DFT results

compound, space group, case, measured, method, remark, result
Zr2Al3, Fdd2, -, formation enthalpy = -270 kJ/mol (Knudsen effusion), r2SCAN, -, formation enthalpy -0.6 eV per atom
Mg2CuAl, P4mm, "Zn substituting for Mg (next to 1 Al, 4 Cu and 8 Mg), 1 in 16", -, PET-MAD-S 1.6 (machine-learned potential), -, ΔE_sub 0.0 eV
As₃In₄N, "Amm2, No. 38", "neutral vacancy on the indium sublattice (V_In) (next to 2 N), 32 atoms/cell", -, SOGGA, -, electronic density of states near the Fermi level (within about 0.4 eV) 0.360 states/eV per atom
Ta4C2SbAs, P-6m2, -, -, PBEsol, without LO-TO splitting, highest Γ-point phonon frequency 650 1/cm
ZnBi2F12, -, "neutral Bi vacancy in a sheet, 30-atom cell", -, PBEsol, -, thickness t measured between outermost atomic centres 7.711 Å; average nearest-neighbor outward relaxation at the defect site -0.187 Å; displacement d_max of the most displaced host atom 1.913 Å
CV2, Pbcn, "(001) surface, 12.5 Å film", -, r2SCAN, -, electronic density of states near the Fermi level (within about 0.2 eV) 0.424 states/eV per atom
Ba₂O₆PdY, "Fm3̄m, No. 225", -, -, vdW-DF2, "doubtful: the average over energy may be far from the value at the Fermi level itself, and can even change the other way", electronic density of states near the Fermi level (within about 0.4 eV) 0.802 states/eV per atom
(010)-oriented ordered In₀.₅Al₀.₅As₀.₂₅Sb₀.₇₅ surface, "P1, No. 1", 6.6 Å thick film, -, HSE06, -, surface energy γ 0.5 J/m²
4Hb-S₂Ta, "P6₃/mmc, No. 194", "antimony incorporated on the sulfur sublattice (Sb_S) (site 1 of 2), 1/24 substitution", -, rVV10, -, ΔE_sub 2.3 eV
InGa2Al3P6, C2, "(100) surface, 17.6 Å film", -, WC, -, calculated minimum direct band gap 1.150 eV
alpha-BO₇PZn₃, -, -, volume = 10.90 Å³/atom (diffraction), SevenNet-l3i5 (machine-learned potential), -, average volume per atom 12 Å³ per atom
C₇Hf₅Ti₂, "P1̄, No. 2", "neutral interstitial carbon (Cᵢ), 42 atoms/cell", -, HSE06, -, electronic density of states near the Fermi level (within about 0.4 eV) 0.117 states/eV per atom
(100)-oriented FeSe₂Tl surface, "C2/m, No. 12", 10.3 Å thick film, -, r2SCAN, not the ground state; doubtful, electronic density of states near the Fermi level (within about 0.2 eV) 0.712 states/eV per atom
(010)-oriented Ga₂MgZn₆ surface, "Immm, No. 71", 14.9 Å thick film, -, r2SCAN, -, workfunction 4.4 eV
(101̄0)-oriented Cu₂GaPdSc₄ surface, "R3̄m, No. 166", 6.6 Å thick film, -, HSE06, -, electronic density of states near the Fermi level (within about 0.2 eV) 0.487 states/eV per atom
(001)-oriented MoV₁₁ surface, "Immm, No. 71", 12.6 Å thick film, -, LDA, doubtful: it includes the strain energy of another functional's geometry, surface energy γ 2.9 J/m²